Computed values

Q: What does CAM-B3LYP give for SrHfO3 (Pnma) (on the r2SCAN structure)?
A: The computed least direct gap is 9.03 eV.
Experiment gives SrHfO3 (Pnma) a band gap of 6.1 eV (film, spectroscopic ellipsometry).

Q: What does HLE17 give for BaPd(IO3)4 (No. 1) (at the r²SCAN equilibrium geometry)?
A: The computed least direct gap is 2.17 eV.
As measured, BaPd(IO3)4 (P1) has a band gap of 1.97 eV (UV-vis diffuse reflectance).